First-principles data

## TiFe2Al in Fm-3m
DFT-PBEsol results
calculated electronic band gap: 0.00 eV

## Sb2O5 in C2/c
hybrid DFT (HSE06) results
calculated electronic band gap: 2.22 eV
experiment: Sb2O5 (phase not stated): band gap 3.0 eV (anodic passive film on the metal)

## Ni2AgCu5 in C2/m, #12, -2% biaxial strain in the (010) plane
DFT (r2SCAN) results
density of states within about 0.2 eV of the Fermi energy: 0.463 states/eV per atom
near-EF spin polarization: -26.85 %
largest atomic spin magnetic moment: 0.409 Bohr magnetons
mean biaxial stress (tension positive): -5.434 GPa

## 15R-SiC, +2.25% shear strain between [11-20] and [1-100]
PET-OMat-S (machine-learned potential) results
energy relative to the unstrained structure: 3.063 meV/atom
shear stress τ: 4.188 GPa

## Co4Fe3Pd in P-6m2
MACE-MPA-0 (machine-learned potential) results
Hill-averaged shear modulus GH: 51.24 GPa
Young's modulus (Voigt–Reuss–Hill average): 138.0 GPa
elastic stiffness coefficient c11: 226.3 GPa
elastic stiffness coefficient c12: 127.3 GPa
elastic stiffness coefficient c13: 95.03 GPa
elastic stiffness coefficient c33: 266.1 GPa

## BaIrGa2 in P6_3/mmc, #194
DFT (r2SCAN) results
volume: 23.7 Å³ per atom

## Cs2MnF6 in P-3m1, #164, -1% biaxial strain in the (0001) plane
DFT-PBEsol results
unit-cell edge length a: 5.999 Å
c-axis lattice parameter: 5.042 Å
D_calc: 4.593 g/cm3
average nearest-neighbor distance: 2.093 Å
shortest Cs–X distance (X in the first shell): 3.046 Å
largest Cs–ligand distance in the first coordination shell: 3.204 Å
experiment: unstrained Cs2MnF6 (K2PtCl6 type, Fm-3m): density 4.068 g/cm³ (X-ray density)

## Pb3Mg3SSe5 in P3m1, #156, +4.5% shear strain between [0001] and [1-100]
hybrid DFT (HSE06) results
average nearest-neighbor distance: 2.774 Å
shortest Pb–X distance (X in the first shell): 2.921 Å
largest Pb–ligand distance in the first coordination shell: 3.092 Å

## C4H10N4O2 in P2_1/c, #14
rVV10 results
volume: 8.0 Å³ per atom
experiment: volume 8.16 Å³/atom (173 K, diffraction)

## Ta5W4Mo in P4/mmm, -1.5% uniaxial strain along [110]
TASK results
density of states within about 0.2 eV of the Fermi energy: 0.643 states/eV per atom

## Co2ZrSi2 in I4/mmm, #139, -3% uniaxial strain along [100]
DFT (r2SCAN) results
c-axis lattice parameter: 9.675 Å
D_calc: 6.723 g/cm3
average nearest-neighbor distance: 2.335 Å
shortest Co–X distance (X in the first shell): 2.204 Å
largest Co–ligand distance in the first coordination shell: 2.233 Å
mean transverse normal strain: 0.858 %

## NpNi2Si2 in I4/mmm
DFT-PBEsol results
volume: 14.4 Å³ per atom

## BeCd3Zn6S10 in Pm, #6
hybrid DFT (HSE06) results
mean Be-site bond distance (CN = 4): 2.187 Å

## Zr3TiO8 in I-42m, +1.6% biaxial strain in the (001) plane
HLE17 results
electron effective mass: 3.23 m0

## Ca3Zn3Cd in Imm2, #44
DFT (r2SCAN) results
unit-cell edge length a: 3.971 Å
b-axis lattice constant: 4.489 Å
c-axis lattice parameter: 19.89 Å
D_calc: 4.016 g/cm3
average nearest-neighbor distance: 2.861 Å

## In3Ga2P4As in I-4m2, #119, at 6 GPa
MVS results
calculated electronic band gap: 1.93 eV